Computed values

Q: What does r2SCAN+rVV10 give for CdAlSbTe in No. 31?
A: The Debye sound velocity is 2.25 km/s, the maximum sound velocity over all directions is 4.13 km/s, the minimum sound velocity over all directions is 1.53 km/s, the polycrystalline specific acoustic impedance ρv_L is 19.8 MRayl and the Cahill's glass limit of the phonon thermal conductivity at room temperature is 0.43 W m⁻¹ K⁻¹.

Task: estimate the r2SCAN+U result for alpha-copper(II) orthovanadate.
Answer: Debye sound velocity 2.97 km/s, maximum sound velocity over all directions 7.14 km/s, minimum sound velocity over all directions 1.81 km/s, polycrystalline specific acoustic impedance ρv_L 23.6 MRayl and Cahill's glass limit of the phonon thermal conductivity at room temperature 1.01 W m⁻¹ K⁻¹

Q: What does r²SCAN give for K$_2$GeSe$_3$ in No. 2?
A: The Debye sound velocity is 1.65 km/s, the maximum sound velocity over all directions is 3.40 km/s, the minimum sound velocity over all directions is 1.18 km/s, the polycrystalline specific acoustic impedance ρv_L is 9.3 MRayl and the Cahill's glass limit of the phonon thermal conductivity at room temperature is 0.31 W m⁻¹ K⁻¹.

Q: What does r²SCAN give for delafossite silver gallium oxide in No. 166?
A: The Debye sound velocity is 2.68 km/s, the maximum sound velocity over all directions is 7.86 km/s, the minimum sound velocity over all directions is 1.38 km/s, the polycrystalline specific acoustic impedance ρv_L is 40.5 MRayl and the Cahill's glass limit of the phonon thermal conductivity at room temperature is 1.00 W m⁻¹ K⁻¹.

Task: estimate the r²SCAN result for SrCa2Y6O12 in P-6.
Answer: Debye sound velocity 4.05 km/s, maximum sound velocity over all directions 7.60 km/s, minimum sound velocity over all directions 3.49 km/s, polycrystalline specific acoustic impedance ρv_L 32.2 MRayl and Cahill's glass limit of the phonon thermal conductivity at room temperature 1.10 W m⁻¹ K⁻¹

Q: What does r²SCAN give for silver chromium diselenide in No. 160?
A: The Debye sound velocity is 2.27 km/s, the maximum sound velocity over all directions is 4.82 km/s, the minimum sound velocity over all directions is 1.63 km/s, the polycrystalline specific acoustic impedance ρv_L is 25.6 MRayl and the Cahill's glass limit of the phonon thermal conductivity at room temperature is 0.56 W m⁻¹ K⁻¹.
As measured, it has a mean speed of sound of 2.003 km/s (295 K, Debye average of pulse-echo speeds of sound).

Task: estimate the r²SCAN result for Ca$_2$ZnO$_3$ in No. 164.
Answer: Debye sound velocity 3.61 km/s, maximum sound velocity over all directions 7.58 km/s, minimum sound velocity over all directions 2.16 km/s, polycrystalline specific acoustic impedance ρv_L 29.6 MRayl and Cahill's glass limit of the phonon thermal conductivity at room temperature 1.16 W m⁻¹ K⁻¹

Task: estimate the r²SCAN result for Sc$_2$GeTe$_4$ in No. 12.
Answer: Debye sound velocity 2.36 km/s, maximum sound velocity over all directions 3.85 km/s, minimum sound velocity over all directions 1.93 km/s, polycrystalline specific acoustic impedance ρv_L 19.7 MRayl and Cahill's glass limit of the phonon thermal conductivity at room temperature 0.44 W m⁻¹ K⁻¹

Q: What does r²SCAN give for lanthanum copper oxysulfide in No. 129?
A: The Debye sound velocity is 2.93 km/s, the maximum sound velocity over all directions is 5.42 km/s, the minimum sound velocity over all directions is 2.46 km/s, the polycrystalline specific acoustic impedance ρv_L is 30.2 MRayl and the Cahill's glass limit of the phonon thermal conductivity at room temperature is 0.79 W m⁻¹ K⁻¹.

Q: What does r2SCAN+rVV10 give for In$_2$Ga$_4$O$_9$ in No. 165?
A: The Debye sound velocity is 3.95 km/s, the maximum sound velocity over all directions is 7.42 km/s, the minimum sound velocity over all directions is 3.03 km/s, the polycrystalline specific acoustic impedance ρv_L is 47.5 MRayl and the Cahill's glass limit of the phonon thermal conductivity at room temperature is 1.29 W m⁻¹ K⁻¹.

Q: What does r²SCAN give for La2SnTe in C2/c (remark: metallic, and in good metals electrons carry most of the heat)?
A: The Debye sound velocity is 2.32 km/s, the maximum sound velocity over all directions is 4.47 km/s, the minimum sound velocity over all directions is 1.69 km/s, the polycrystalline specific acoustic impedance ρv_L is 23.2 MRayl and the Cahill's glass limit of the phonon thermal conductivity at room temperature is 0.40 W m⁻¹ K⁻¹.

Task: estimate the r2SCAN+rVV10 result for K3SbS4 in Cmc21.
Answer: Debye sound velocity 1.51 km/s, maximum sound velocity over all directions 4.07 km/s, minimum sound velocity over all directions 0.48 km/s, polycrystalline specific acoustic impedance ρv_L 8.4 MRayl and Cahill's glass limit of the phonon thermal conductivity at room temperature 0.35 W m⁻¹ K⁻¹

Task: estimate the r²SCAN result for magnesium germanium arsenide in No. 122.
Answer: Debye sound velocity 2.93 km/s, maximum sound velocity over all directions 5.20 km/s, minimum sound velocity over all directions 2.03 km/s, polycrystalline specific acoustic impedance ρv_L 20.3 MRayl and Cahill's glass limit of the phonon thermal conductivity at room temperature 0.62 W m⁻¹ K⁻¹

Q: What does r²SCAN give for Zn2VN3 in Cmc21?
A: The Debye sound velocity is 3.95 km/s, the maximum sound velocity over all directions is 7.26 km/s, the minimum sound velocity over all directions is 3.30 km/s, the polycrystalline specific acoustic impedance ρv_L is 37.5 MRayl and the Cahill's glass limit of the phonon thermal conductivity at room temperature is 1.24 W m⁻¹ K⁻¹.

Task: estimate the r²SCAN result for Rb$_2$HfO$_3$ in No. 62.
Answer: Debye sound velocity 2.13 km/s, maximum sound velocity over all directions 4.95 km/s, minimum sound velocity over all directions 1.29 km/s, polycrystalline specific acoustic impedance ρv_L 21.5 MRayl and Cahill's glass limit of the phonon thermal conductivity at room temperature 0.57 W m⁻¹ K⁻¹

Task: estimate the r²SCAN result for Cd$_2$BeO$_3$ in No. 36.
Answer: Debye sound velocity 2.87 km/s, maximum sound velocity over all directions 5.70 km/s, minimum sound velocity over all directions 2.22 km/s, polycrystalline specific acoustic impedance ρv_L 35.5 MRayl and Cahill's glass limit of the phonon thermal conductivity at room temperature 0.98 W m⁻¹ K⁻¹

Task: estimate the r²SCAN result for Th(TeO3)2 in P21/c.
Answer: Debye sound velocity 2.18 km/s, maximum sound velocity over all directions 4.31 km/s, minimum sound velocity over all directions 1.60 km/s, polycrystalline specific acoustic impedance ρv_L 23.1 MRayl and Cahill's glass limit of the phonon thermal conductivity at room temperature 0.62 W m⁻¹ K⁻¹

Task: estimate the r²SCAN result for MgHfN$_2$ in No. 141.
Answer: Debye sound velocity 4.70 km/s, maximum sound velocity over all directions 7.44 km/s, minimum sound velocity over all directions 3.67 km/s, polycrystalline specific acoustic impedance ρv_L 59.8 MRayl and Cahill's glass limit of the phonon thermal conductivity at room temperature 1.37 W m⁻¹ K⁻¹

Task: estimate the r²SCAN result for Ba$_3$Sr$_4$O$_7$ in No. 71.
Answer: Debye sound velocity 3.23 km/s, maximum sound velocity over all directions 5.27 km/s, minimum sound velocity over all directions 2.76 km/s, polycrystalline specific acoustic impedance ρv_L 28.0 MRayl and Cahill's glass limit of the phonon thermal conductivity at room temperature 0.78 W m⁻¹ K⁻¹

Q: What does r2SCAN+U give for sodium cuprate(III) in No. 12?
A: The Debye sound velocity is 2.93 km/s, the maximum sound velocity over all directions is 8.62 km/s, the minimum sound velocity over all directions is 1.74 km/s, the polycrystalline specific acoustic impedance ρv_L is 23.1 MRayl and the Cahill's glass limit of the phonon thermal conductivity at room temperature is 1.08 W m⁻¹ K⁻¹.

Q: What does r2SCAN+rVV10 give for AgGa$_3$As$_2$Se$_2$ in No. 115?
A: The Debye sound velocity is 2.47 km/s, the maximum sound velocity over all directions is 4.63 km/s, the minimum sound velocity over all directions is 1.88 km/s, the polycrystalline specific acoustic impedance ρv_L is 23.8 MRayl and the Cahill's glass limit of the phonon thermal conductivity at room temperature is 0.56 W m⁻¹ K⁻¹.

Task: estimate the r²SCAN result for CdBe$_4$Te$_5$ in No. 119.
Answer: Debye sound velocity 2.75 km/s, maximum sound velocity over all directions 4.52 km/s, minimum sound velocity over all directions 2.12 km/s, polycrystalline specific acoustic impedance ρv_L 22.7 MRayl and Cahill's glass limit of the phonon thermal conductivity at room temperature 0.57 W m⁻¹ K⁻¹

Q: What does r2SCAN+U give for Cr2O(PO4) in Pnma?
A: The Debye sound velocity is 4.84 km/s, the maximum sound velocity over all directions is 9.06 km/s, the minimum sound velocity over all directions is 3.62 km/s, the polycrystalline specific acoustic impedance ρv_L is 32.7 MRayl and the Cahill's glass limit of the phonon thermal conductivity at room temperature is 1.42 W m⁻¹ K⁻¹.

Task: estimate the r²SCAN result for α-zinc metaphosphate.
Answer: Debye sound velocity 3.87 km/s, maximum sound velocity over all directions 8.03 km/s, minimum sound velocity over all directions 2.91 km/s, polycrystalline specific acoustic impedance ρv_L 23.1 MRayl and Cahill's glass limit of the phonon thermal conductivity at room temperature 1.23 W m⁻¹ K⁻¹